Crystal & Space group & System & Method & Remark & Result & experiment \\
\hline
Sn3S4Se2 & - & sheet & HSE06@PBE & - & computed E_gap 1.77 eV & - \\
Ni2Li3SbO6 & C2/m & - & PET-OMat-S (machine-learned potential) & - & volume per atom 9.6 Å³ per atom & volume 9.40 Å³/atom (298 K, diffraction) \\
ZrO2 & P42/nmc & -0.75% biaxial strain in the (110) plane & PBE & - & relative change in the (110) interplanar spacing 0.304 % & - \\
lithium yttrium bromide Li3YBr6 & Fm-3m & - & PBEsol & doubtful & directionally averaged hole effective mass (harmonic mean) 1.143 m_0 & - \\